Measurements on GaN (P63mc) find a band gap of 3.42 eV (wurtzite, 300 K).
Q: What does DFT (LDA) give for gallium(III) nitride?
A: The calculated largest gap near EF is 1.938 eV and the calculated HOMO-LUMO gap is 1.938 eV.

Q: What does HSE06@PBE give for the neutral He interstitial in orthorhombic GeSi3O8 (space group No. 65) (24-atom host supercell)?
A: The calculated largest gap near EF is 6.096 eV and the calculated HOMO-LUMO gap is 6.096 eV.

Q: What does HSE06+D3(BJ)-ATM give for trigonal cadmium zinc oxide CdZn5O6 (space group No. 156)?
A: The calculated largest gap near EF is 1.692 eV and the calculated HOMO-LUMO gap is 1.692 eV.

Q: What does HSEsol give for Ba on the La site in trigonal lanthanum yttriate (space group No. 164) (1 in every 6 substituted)?
A: The calculated largest gap near EF is 4.688 eV, the calculated HOMO-LUMO gap is 0.000 eV, the total magnetization of the cell is 1 μ_B and the highest spin moment of any atom is 0.198 μ_B.

Measurements on GaSe (P63/mmc) find a band gap of 2.0 eV.
Q: What does PBE0 give for β-gallium(II) selenide (space group No. 194)?
A: The calculated largest gap near EF is 2.316 eV and the calculated HOMO-LUMO gap is 2.316 eV.

As measured, undoped Mg3Sb2 (P-3m1) has a band gap of 0.82 eV (0 K).
Task: estimate the r2SCAN+D3(BJ) result for a neutral Sb-site vacancy in monoclinic trimagnesium diantimonide (space group No. 12) (-2% biaxial strain in the (10-10) plane, 30-atom supercell).
Answer: calculated largest gap near EF 0.732 eV and calculated HOMO-LUMO gap 0.000 eV

Q: What does B3LYP give for orthorhombic hafnium tin oxide HfSn3O8 (space group No. 21)?
A: The calculated largest gap near EF is 4.471 eV and the calculated HOMO-LUMO gap is 4.471 eV.

Q: What does hybrid DFT (HSE06) give for a neutral Zn vacancy (site 3 of 3) in MgHgZn3S5 (space group Cm) (30-atom cell) (remark: doubtful: the moment doesn't fit the electron count, so bands are partly filled on this k-mesh)?
A: The calculated largest gap near EF is 1.913 eV, the calculated HOMO-LUMO gap is 0.000 eV, the total magnetization of the cell is 1 μ_B and the highest spin moment of any atom is 0.345 μ_B.

Q: What does DFT (PBEsol) give for S on the As site in rhombohedral Al4P3As (space group No. 160) (1 in every 4 substituted)?
A: The calculated largest gap near EF is 1.304 eV and the calculated HOMO-LUMO gap is 0.000 eV.

Q: What does DFT (PBEsol) give for Bi on the Zr site in orthorhombic hafnium zirconate (space group No. 65) (1 in every 4 substituted)?
A: The calculated largest gap near EF is 2.519 eV and the calculated HOMO-LUMO gap is 0.000 eV.

Task: estimate the PBE+D3(BJ) result for As on the O site (site 4 of 4) in monoclinic magnesium zinc oxide Mg7ZnO8 (space group No. 10) (1 in every 16 substituted).
Answer: calculated largest gap near EF 1.061 eV and calculated HOMO-LUMO gap 0.000 eV

Task: estimate the hybrid DFT (HSE06) result for neutral Ga on the In site in a sheet of indium gallium sulfide InGaS2 (36-atom host supercell).
Answer: calculated largest gap near EF 2.684 eV and calculated HOMO-LUMO gap 2.684 eV